{"compound": "Ni7Au", "space_group": "P4/mmm", "method": "EAM (force field)", "atomic volume [Å3/atom]": 11.6}
{"compound": "zinc-blende ZnS", "space_group": "F-43m", "method": "DFT (LDA)", "atomic volume [Å3/atom]": 19.0, "lab value": "volume = 19.84 Å³/atom (diffraction)"}
{"compound": "face-centered cubic palladium", "system": "at 7.5 GPa", "method": "MEAM (force field)", "atomic volume [Å3/atom]": 14.2, "lab value": "Pd (Fm-3m) at ambient pressure: volume = 14.71 Å³/atom (diffraction)"}
{"compound": "ordered In0.5Sc0.5N", "space_group": "R3m", "method": "DFT (r2SCAN)", "atomic volume [Å3/atom]": 15.1}
{"compound": "Sn4ZnSe5", "space_group": "I4/mmm", "system": "at 1.5 GPa", "method": "DFT (PBEsol)", "atomic volume [Å3/atom]": 24.4}
{"compound": "Cu2InScO4", "space_group": "P-3m1", "method": "MACE-MPA-0 (machine-learned potential)", "atomic volume [Å3/atom]": 13.7}
{"compound": "Li2VF6", "space_group": "P42/mnm", "method": "DFT (PBEsol)", "atomic volume [Å3/atom]": 10.4}
{"compound": "Au3CuSn4", "space_group": "P-3m1", "system": "+2.4% uniaxial strain along [1-100]", "method": "PET-MAD-S 1.6 (machine-learned potential)", "atomic volume [Å3/atom]": 22.0}
{"compound": "HfSnO4", "space_group": "P-4m2", "method": "SevenNet-0 (machine-learned potential)", "atomic volume [Å3/atom]": 11.7}
{"compound": "rock-salt indium(III) arsenide", "method": "DFT (r2SCAN)", "atomic volume [Å3/atom]": 23.0, "lab value": "InAs (F-43m): volume = 27.79 Å³/atom (diffraction)"}
{"compound": "SnGeO4", "space_group": "Cmmm", "system": "+2% uniaxial strain along [001]", "method": "rigid-ion Morse (force field)", "atomic volume [Å3/atom]": 10.7}
{"compound": "HfZrO4", "space_group": "Pc", "system": "at 8 GPa", "method": "PET-OMAD-S (machine-learned potential)", "atomic volume [Å3/atom]": 10.9}
{"compound": "In2Hf2O7", "space_group": "Fd-3m", "system": "at 6 GPa", "method": "DFT (r2SCAN)", "atomic volume [Å3/atom]": 12.1}
{"compound": "Al4C2Ge", "space_group": "R3m", "system": "at 3 GPa", "method": "PET-OMat-S (machine-learned potential)", "atomic volume [Å3/atom]": 14.0}
{"compound": "Zr2Ta2WRe", "space_group": "C2/m", "method": "SevenNet-l3i5 (machine-learned potential)", "atomic volume [Å3/atom]": 19.3}
{"compound": "Ge3C", "space_group": "P-4m2", "method": "PET-OMAD-S (machine-learned potential)", "atomic volume [Å3/atom]": 16.8}